First-principles data

rhombohedral VAuF₆ (space group R3̄), +2% uniaxial strain along [0001] by MVS => computed bandgap 1.03 eV
orthorhombic CO₂ (space group Pbcn), at 4.5 GPa by PET-MAD-S 1.6+D3(BJ) (machine-learned potential) => atomic volume 11.3 Å^3/atom; vs experimental value: CO2 (Pa-3) at ambient pressure: volume = 14.82 Å³/atom (150 K, diffraction)
orthorhombic Ni₂Co₃Mn₃ (space group Immm), +3% biaxial strain in the (100) plane by HSE12s => net magnetization 2.27 μB per atom
MgZn4O5 (space group Immm) by PBEsol => bulk modulus B0 181 GPa
cubic Pb₆SiO₈ (space group F4̄3m) by HSE06 => ρ 7.634 g/cm3, average distance from each atom to its closest neighbor 1.995 Å, a-axis lattice constant 10.68 Å, avg. NN distance at the Pb site (2 neighbors) 2.166 Å
monoclinic Ni₄Pt₃ (space group C2/m) by PET-OMat-S (machine-learned potential) => atomic volume 13.0 Å^3/atom
rhombohedral ordered HgSe₀.₇₅Te₀.₂₅ (space group R3m), +2% biaxial strain in the (0001) plane, other dimensions held by r2SCAN => average distance from each atom to its closest neighbor 2.725 Å, minimum first-shell coordination distance d_min of Hg 2.690 Å, maximum first-shell Hg–neighbour separation r_max 2.871 Å
Hg2SnS2Te (space group I4/mmm), at 1.5 GPa by PET-MAD-S 1.6 (machine-learned potential) => atomic volume 24.5 Å^3/atom